DFT results

Within GGA-PBEsol, 3R-CuInO2 is found to have an elastic constant C44 of 17.54 GPa, a Poisson's ratio (Hill average) of 0.376, a longitudinal speed of sound in a polycrystal of 5.371 km/s, a transverse speed of sound in a polycrystal of 2.394 km/s and an elastic Debye temperature of 336.2 K. C40 CrSi2 (P6222) was studied in PET-OMAD-S (machine-learned potential), where its elastic constant C44 equals 129.4 GPa, its Poisson's ratio (Hill average) equals 0.214, its longitudinal speed of sound in a polycrystal equals 8.704 km/s, its transverse speed of sound in a polycrystal equals 5.248 km/s and its elastic Debye temperature equals 763.2 K. In the lab, CrSi2 (P6222) shows a C44 of 149.1 GPa (single crystal), a Poisson's ratio of 0.16 (single crystal) and a Debye temperature of 793 K (single crystal, from elastic constants, from the single-crystal elastic constants of Nakamura). Within optB86b-vdW, NaTl-type LiZn is found to have an elastic constant C44 of 47.60 GPa, a Poisson's ratio (Hill average) of 0.246, a longitudinal speed of sound in a polycrystal of 4.379 km/s, a transverse speed of sound in a polycrystal of 2.541 km/s and an elastic Debye temperature of 345.2 K. TiFe (Pm-3m) was studied in GGA-PBEsol, where its elastic constant C44 equals 76.46 GPa, its Poisson's ratio (Hill average) equals 0.292, its longitudinal speed of sound in a polycrystal equals 7.052 km/s, its transverse speed of sound in a polycrystal equals 3.823 km/s and its elastic Debye temperature equals 549.1 K. Experiment gives TiFe (Pm-3m) a C44 of 74.9 GPa (B2 (CsCl type), ultrasonic resonance and velocity) and a Debye temperature of 529 K (CsCl type, Mossbauer lattice temperature from 78-295 K slope, bare Fe atom mass assumed, 57Fe Mossbauer recoil-free fraction). Within GGA-PBEsol, Ge3Si (P3m1) (-4.5% biaxial strain in the (0001) plane) is found to have an elastic constant C44 of 37.21 GPa, an energy relative to the unstrained cell of 56.30 meV/atom, a mean in-plane stress, positive in tension of -9.793 GPa, a Poisson's ratio (Hill average) of 0.289, a longitudinal speed of sound in a polycrystal of 5.790 km/s and a transverse speed of sound in a polycrystal of 3.155 km/s. Mg3Bi2 (P-3m1) (on the lattice of Mg3Sb2) was studied in GGA-PBEsol, where its elastic constant C44 equals 21.19 GPa, its Poisson's ratio (Hill average) equals 0.328, its longitudinal speed of sound in a polycrystal equals 3.558 km/s, its transverse speed of sound in a polycrystal equals 1.801 km/s and its elastic Debye temperature equals 203.4 K. Experimentally, unstrained Mg3Bi2 (P-3m1) has a longitudinal speed of sound of 3.12 km/s (polycrystal, resonant ultrasound spectroscopy), a transverse speed of sound of 1.52 km/s and a Debye temperature of 175 K (single crystal, calorimetric, T^3 term of low-temperature heat capacity). LuCdGe (P63mc) was studied in MACE-MPA-0 (machine-learned potential) (remark: doubtful: it relaxed to a cell whose proportions differ from the given one's by over 8%), where its elastic constant C44 equals 39.18 GPa, its Poisson's ratio (Hill average) equals 0.308, its longitudinal speed of sound in a polycrystal equals 3.283 km/s, its transverse speed of sound in a polycrystal equals 1.728 km/s and its elastic Debye temperature equals 205.9 K. InAl2NAs2 (I-4m2) was studied in GGA-PBE, where its elastic constant C44 equals 40.50 GPa, its Poisson's ratio (Hill average) equals 0.302, its Vickers hardness (empirical estimate) equals 5.335 GPa, its longitudinal speed of sound in a polycrystal equals 5.173 km/s, its transverse speed of sound in a polycrystal equals 2.753 km/s and its elastic Debye temperature equals 338.8 K. WNb3 (P4/mmm) was studied in MACE-MPA-0 (machine-learned potential), where its elastic constant C44 equals 7.31 GPa, its Poisson's ratio (Hill average) equals 0.433, its longitudinal speed of sound in a polycrystal equals 4.741 km/s, its transverse speed of sound in a polycrystal equals 1.627 km/s and its elastic Debye temperature equals 211.2 K. ScAuSi (F-43m) was studied in GGA-PBEsol, where its elastic constant C44 equals 64.10 GPa, its Poisson's ratio (Hill average) equals 0.315, its longitudinal speed of sound in a polycrystal equals 4.864 km/s, its transverse speed of sound in a polycrystal equals 2.529 km/s and its elastic Debye temperature equals 315.4 K. B2 RuGa (Pm-3m) was studied in GGA-PBEsol, where its elastic constant C44 equals 124.7 GPa, its Poisson's ratio (Hill average) equals 0.304, its longitudinal speed of sound in a polycrystal equals 5.870 km/s, its transverse speed of sound in a polycrystal equals 3.117 km/s and its elastic Debye temperature equals 436.9 K. w-AlN was studied in PET-OMAD-S (machine-learned potential), where its elastic constant C44 equals 104.1 GPa, its Poisson's ratio (Hill average) equals 0.248, its longitudinal speed of sound in a polycrystal equals 10.36 km/s, its transverse speed of sound in a polycrystal equals 5.999 km/s and its elastic Debye temperature equals 906.2 K. When it is measured, the C44 is 118 GPa, the Poisson's ratio is 0.25 (hexagonal, ceramic), the longitudinal speed of sound is 10.92 km/s (single crystal, average of measured single-crystal elastic constants), the transverse speed of sound is 6.27 km/s (ceramic, hot pressed, 1% porosity) and the Debye temperature is 1150 K (298 K). Within GGA-PBEsol, rock-salt SnSb is found to have an elastic constant C44 of 15.86 GPa, a Poisson's ratio (Hill average) of 0.293, a longitudinal speed of sound in a polycrystal of 3.711 km/s, a transverse speed of sound in a polycrystal of 2.007 km/s and an elastic Debye temperature of 219.0 K. Measurements on SnSb (rhombohedral, incommensurately modulated superlattice, R-3m) find a Debye temperature of 208 K (calorimetric, specific heat). TiNbRu2 (P4/mmm) was studied in SevenNet-l3i5 (machine-learned potential), where its elastic constant C44 equals 55.93 GPa, its Poisson's ratio (Hill average) equals 0.412, its longitudinal speed of sound in a polycrystal equals 5.633 km/s, its transverse speed of sound in a polycrystal equals 2.176 km/s and its elastic Debye temperature equals 295.6 K. GaAl2NP2 (P3m1) was studied in GGA-PBEsol, where its elastic constant C44 equals 44.07 GPa, its Poisson's ratio (Hill average) equals 0.285, its Vickers hardness (empirical estimate) equals 7.823 GPa, its longitudinal speed of sound in a polycrystal equals 7.252 km/s, its transverse speed of sound in a polycrystal equals 3.977 km/s and its elastic Debye temperature equals 514.7 K. Within GGA-PBEsol, cubic BN is found to have an elastic constant C44 of 459.8 GPa, a Poisson's ratio (Hill average) of 0.122, a Vickers hardness (empirical estimate) of 58.89 GPa, a longitudinal speed of sound in a polycrystal of 16.06 km/s, a transverse speed of sound in a polycrystal of 10.54 km/s and an elastic Debye temperature of 1906 K. Measurements on it find a C44 of 480 GPa, a Poisson's ratio of 0.121 (cubic, 298 K, isotropic aggregate average from single-crystal elastic constants), a Knoop hardness of 46.09 GPa (cubic, HK 50), a longitudinal speed of sound of 16420 m/s (zincblende, orientational average, from measured elastic moduli), a transverse speed of sound of 11200 m/s (zinc blende, orientational average, inelastic X-ray scattering) and a Debye temperature of 1700 K (zincblende, derived from infrared spectrum, infrared spectroscopy). Within PET-OMAD-S (machine-learned potential), PbSnSeTe (R3m) is found to have an elastic constant C44 of 37.49 GPa, a Poisson's ratio (Hill average) of 0.334, a longitudinal speed of sound in a polycrystal of 3.015 km/s, a transverse speed of sound in a polycrystal of 1.505 km/s and an elastic Debye temperature of 162.3 K. Experimentally, PbSnSeTe (alloy, Fm-3m) has a Debye temperature of 180 K (from elastic constants, from measured sound speeds). hexagonal CdTe was studied in PET-OMAD-S (machine-learned potential), where its elastic constant C44 equals 11.52 GPa, its Poisson's ratio (Hill average) equals 0.354, its longitudinal speed of sound in a polycrystal equals 3.153 km/s, its transverse speed of sound in a polycrystal equals 1.498 km/s and its elastic Debye temperature equals 154.4 K. In the lab, CdTe (F-43m) shows a Poisson's ratio of 0.4 and a longitudinal speed of sound of 3.08 km/s. In the lab, CdTe (zinc blende, F-43m) shows a Debye temperature of 163 K (from elastic constants). In the lab, CdTe (zincblende, F-43m) shows a transverse speed of sound of 1.7 km/s (300 K). TaSbS2 (P-6m2) was studied in PET-OMat-S (machine-learned potential), where its elastic constant C44 equals 9.68 GPa and its Poisson's ratio (Hill average) equals 0.361. Al3P2As (I-4m2) was studied in PET-MAD-S 1.6 (machine-learned potential), where its elastic constant C44 equals 58.96 GPa, its Poisson's ratio (Hill average) equals 0.249, its Vickers hardness (empirical estimate) equals 6.797 GPa, its longitudinal speed of sound in a polycrystal equals 6.902 km/s, its transverse speed of sound in a polycrystal equals 3.988 km/s and its elastic Debye temperature equals 475.5 K. Within GGA-PBEsol, Cs2GeH6 (Fm-3m) is found to have an elastic constant C44 of 9.93 GPa, a Poisson's ratio (Hill average) of 0.280, a longitudinal speed of sound in a polycrystal of 2.826 km/s, a transverse speed of sound in a polycrystal of 1.563 km/s and an elastic Debye temperature of 203.2 K. ordered GaP0.5Sb0.5 (P-4m2) was studied in PET-OMAD-S (machine-learned potential), where its elastic constant C44 equals 43.73 GPa, its Poisson's ratio (Hill average) equals 0.263, its Vickers hardness (empirical estimate) equals 5.183 GPa, its longitudinal speed of sound in a polycrystal equals 4.596 km/s, its transverse speed of sound in a polycrystal equals 2.607 km/s and its elastic Debye temperature equals 299.1 K. TiIrAl2 (I-4m2) was studied in SevenNet-0 (machine-learned potential), where its elastic constant C44 equals 21.45 GPa, its Poisson's ratio (Hill average) equals 0.458, its longitudinal speed of sound in a polycrystal equals 4.834 km/s, its transverse speed of sound in a polycrystal equals 1.342 km/s and its elastic Debye temperature equals 185.1 K. NbMoCo6 (P-6m2) was studied in MACE-MPA-0 (machine-learned potential), where its elastic constant C44 equals 88.40 GPa, its Poisson's ratio (Hill average) equals 0.301, its longitudinal speed of sound in a polycrystal equals 6.299 km/s, its transverse speed of sound in a polycrystal equals 3.364 km/s and its elastic Debye temperature equals 490.3 K.